| Formula | Symmetry | Case | Theory | Remark | Result | expt. |
|---|---|---|---|---|---|---|
| TiPo(101̄0) surface | P6₃/mmc | 12.9 Å thin film | DFT-PBEsol | - | surface energy 0.38 J/m² | - |
| yttrium scandium indium nitride Y₅ScIn₂N₂ | I4/mmm | - | DFT-PBEsol | - | electronic density of states near the Fermi level (within about 0.4 eV) 0.408 states/eV per atom; energy relative to the composition-weighted average of Sc₃InN and Y₃InN in their Pm3̄m forms 13.15 meV per atom | - |
| FePt2Au | R-3m | - | PET-OMat-S (machine-learned potential) | without LO-TO splitting | ω_max(Γ) 268 cm^-1 | - |
| SrLa2AlO | P4/mmm | - | DFT-PBEsol | - | electronic density of states near the Fermi level (within about 0.4 eV) 0.569 states/eV per atom | - |
| 1T-tin(IV) selenide | - | Ir_Sn center, 1 of 9 replaced | rev-vdW-DF2 | - | computed width of the largest electronic gap close to EF 0.490 eV; computed HOMO-LUMO gap 0.000 eV | undoped SnSe2 (P-3m1): band gap = 1.02 eV |
| KCrSeTe(112̄0) surface | R3m | 5.9 Å thin film | DFT-PBEsol | - | surface energy 0.51 J/m² | - |
| ordered Mg₀.₂₅Zn₀.₇₅S | P4̄3m | As_S center, 1 of 16 replaced | PBE0-1/3 | doubtful | computed width of the largest electronic gap close to EF 2.459 eV | Mg0.25Zn0.75S (alloy, P63mc): band gap = 3.95 eV (film, 300 K, optical transmission) |
| Pd₄Ni₂Pt₃ intermetallic | Fmm2 | - | HISS | - | total magnetic moment per atom 0.57 Bohr magnetons per atom | - |
| WRuNi2 | I4/mmm | (100) surface, 7.3 Å film | DFT-r2SCAN | - | surface energy 2.86 J/m² | - |
| SrCa₂Pd₂ intermetallic | P4/mbm | (100) facet, 11.8 Å thin film | MACE-MPA-0 (machine-learned potential) | - | surface energy 0.55 J/m² | - |
| indium(III) sulfide | R3̄c | Fe_In center, 1 of 16 replaced | DFT-r2SCAN | - | a 6.573 angstrom; lattice parameter c 17.67 angstrom; average distance from the impurity site to the 6 nearest atoms 2.512 angstrom; lattice volume change on a per-atom basis -1.215 % | - |
| AuRhGeSe₄ | Imma | - | evGW0@r2SCAN | doubtful | computed band gap 0.66 eV | - |